Calculated properties

[HSE] Al2Ca3As4 [C2/c, No. 15]: calculated band gap = 1.7 eV
[r²SCAN] Rh3YC [Pm-3m, No. 221]: G = 82 GPa, E = 218 GPa
[r²SCAN] TiHf2N(103) surface [Immm, No. 71]: E_ads(H) from r2SCAN = -0.94 eV, E_ads(S) from r2SCAN = -4.02 eV, E_ads(H) − E_ads(S) (r2SCAN) = 3.08 eV
[band alignment in G0W0 (on r²SCAN's bands)] orthorhombic strontium metaplumbate(121) surface: quasiparticle ionisation energy (IE) from G_0W_0 = 7.37 eV, G0W0 electron affinity = 5.74 eV
[r²SCAN] TaCu3Se3S [R3m, No. 160]: mean atomic volume = 22 Å^3/atom
[HSE] BaCu2SnS4 [P3121]: calculated smallest direct band-gap energy Eg,dir = 1.61 eV, calculated E_gap with SO coupling = 1.60 eV [experiment: band gap 1.96 eV (powder), band gap 1.96 eV (powder, 295 K, diffuse reflectance)]
[r²SCAN+rVV10] UIrAl [P-62m]: mean atomic volume = 19 Å^3/atom
[r²SCANh] Al7MgAg8O16 [P-3m1, No. 164]: total magnetic moment per atom = 0.0 μB/atom
[r²SCAN+rVV10] Mg2HgZn2Se5 [I-4m2]: G = 20 GPa, E = 53 GPa
[r²SCAN] AlAu7Ba4F32 [P1, No. 1]: total magnetic moment per atom = 0.0 μB/atom
[r²SCAN+rVV10] Mg3Te2Se [Cc]: calculated density = 3.67 g/cm³, energy relative to competing phases = 18 meV per atom, cohesive energy Ec = 3.35 eV per atom
[a learned potential, on slabs that it relaxed and DFT didn't] RuLa4 [I4_1/amd, No. 141]: area-weighted surface energy of the Wulff shape (MLIP-relaxed slabs, no DFT relaxation) = 0.87 J m-2, surface area share of the dominant form in the equilibrium morphology (slabs relaxed by ML potential, not DFT) = 63 %, Wulff shape flatness (MLIP-relaxed slabs, no DFT relaxation) = 1.229, equilibrium crystal shape (ECS) elongation from MLFF-relaxed slabs without DFT relaxation = 1, Wulff shape sphericity (MLIP-relaxed slabs, no DFT relaxation) = 0.93
[r²SCAN] PdMoZr2 [P4/mmm, No. 123]: calculated density = 8.62 g/cm³, energy relative to competing phases = -6 meV per atom, cohesive energy Ec = 5.69 eV per atom, DOS at the Fermi level = 0.61 per eV per atom
[r²SCAN+rVV10] Cd3Se2S [Cmc21]: bulk modulus B = 57 GPa
[r²SCAN] Pt2Ca3Si2(210) surface [Pbcm, No. 57]: work function = 2.9 eV
[r²SCAN+rVV10] SnLa3(211) surface [Pm-3m, No. 221]: work function = 3.0 eV
[r²SCAN] WVZr [Imma, No. 74] (remark: the magnetic order is undecided): maximum atomic magnetic moment μ_max = 0.39 μB, magnetization = 0.00 T, Fermi-level spin polarization magnitude = 0.00 %, energy gain of the FM state over the most stable alternative spin configuration = -2 meV per magnetic atom
[r²SCAN+rVV10] Al16Pd7Ti6 [Fm-3m, No. 225]: formation energy per atom = -0.7 eV per atom
[r²SCAN] BiAu2Sb3 [R-3, No. 148]: calculated density = 10.25 g/cm³, energy relative to competing phases = 9 meV per atom, cohesive energy Ec = 2.83 eV per atom, DOS at the Fermi level = 0.41 per eV per atom
[the study of adsorption in HSE06 (starting from r²SCAN's structures)] Ti2HfC3(010) surface [Immm, No. 71]: energy of hydrogen adsorption with the Heyd–Scuseria–Ernzerhof (HSE06) functional = -0.87 eV, energy of nitrogen adsorption with the Heyd–Scuseria–Ernzerhof (HSE06) functional = -0.24 eV, hydrogen adsorption energy minus nitrogen adsorption energy with the HSE06 hybrid functional = -0.64 eV
[r²SCAN+rVV10] C49 hafnium disilicide(001) surface: work function = 4.4 eV [experiment: HfSi2 (Cmcm): work function 4.51 eV (298 K)]
[optB86b-vdW] InI (indium monoiodide) [Cmcm, No. 63]: calculated density = 5.50 g/cm³, energy relative to competing phases = -91 meV per atom [experiment: density 5310 kg/m³, or 5.31 g/cm³]
[HSE] Ga2BiS4 [P4/nnc, No. 126]: calculated smallest direct band-gap energy Eg,dir = 3.44 eV, calculated E_gap with SO coupling = 2.40 eV
[HSE] weberite-type TaLa3O7: calculated smallest direct band-gap energy Eg,dir = 5.21 eV, calculated density = 7.16 g/cm³, energy relative to competing phases = -44 meV per atom [experiment: band gap 4.6 eV (orthorhombic weberite)]
[r²SCAN] ZrTi2Ga5 [I4/mmm], (114) surface: work function = 4.3 eV
[r²SCAN+rVV10] WHg7As8P8 [P1]: calculated density = 7.16 g/cm³, energy relative to competing phases = 258 meV per atom, cohesive energy Ec = 2.57 eV per atom, DOS at the Fermi level = 0.05 per eV per atom
[G0W0 from r²SCAN (with r²SCAN's spin-orbit coupling added)] triclinic bismuth orthoniobate: calculated minimum direct band gap (G0W0+SOC) = 4.04 eV, calculated energy difference between the lowest direct and fundamental quasiparticle gaps (G₀W₀ including spin–orbit coupling) = 0.00 eV
[rev-vdW-DF2] SrSnO2 [Pmmn]: formation energy per atom = -2.1 eV per atom
[r²SCAN] sperrylite (platinum diarsenide): bulk modulus B = 153 GPa [experiment: bulk modulus 220 GPa (high-pressure equation of state)]
[r²SCAN+rVV10] Ag2CdGeS4 [Pc], (032) surface (remark: perhaps lowered by a distortion): surface formation energy = 0.5 J m-2
[r²SCAN] FeTbSi2(010) surface [P2_1/m, No. 11]: surface formation energy = 1.4 J m-2
[r²SCAN] ZnRuNb6(312) surface [P4/mmm, No. 123]: work function = 3.8 eV